Task: estimate the PET-OMat-S (machine-learned potential) result for Heusler LiAg2Sn.
Answer: cell volume per atom 18.8 A^3/atom
In the lab, LiAg2Sn (Fm-3m) shows a volume of 17.90 Å³/atom (293 K, diffraction).

Task: estimate the SevenNet-l3i5 (machine-learned potential) result for MoAlN2 [P3m1, #156].
Answer: cell volume per atom 11.5 A^3/atom

Q: What does MACE-MPA-0 (machine-learned potential) give for TaNbCN [Pmm2, #25] (1 + 1 superlattice)?
A: The cell volume per atom is 11.4 A^3/atom.

Task: estimate the PBE result for Ti5Nb [Cm].
Answer: cell volume per atom 17.5 A^3/atom